First-principles data

Q: What does r2SCAN+D4 give for TlTaS$_3$ (Pnma, #62)?
A: The computed least direct gap is 0.65 eV.
When TlTaS3 (Pnma) is measured, the optical gap is 0.78 eV (at an unstated temperature).